Simulation summary

At the r2SCAN level, Mn3Fe4AgO12 (space group C2/m) shows a net magnetic moment μ of 0.2 μB/atom.
According to PBE0@PBE, a 2D form of LiO₄Br (on the lattice of LiO4I) has a theoretical Eg (direct) of 6.781 eV.
According to PBE, LaYLu₂O₆ (space group P4/mmm) has a hole effective mass mh* harmonically averaged over directions of 0.818 m₀.
Experiment gives CaNi2As2 (I4/mmm) a plasma energy of 4.34 eV (single crystal, in the basal plane, 300 K, ab-plane reflectance). At the PBEsol level, CaNi₂As₂ (space group I4/mmm) shows a density of electronic states g(E) within roughly 0.2 eV on either side of the Fermi level of 0.485 states/eV per atom, an unscreened plasma energy averaged over polarisation directions of 4.808 eV, an in-plane Drude plasma frequency of 4.241 eV, a bare c-axis plasma frequency ωp,c of 5.779 eV, an orientation-averaged ρλ product of 12.06 10⁻¹⁶ Ω m² and a ρλ figure of merit for basal-plane transport of 14.68 10⁻¹⁶ Ω m².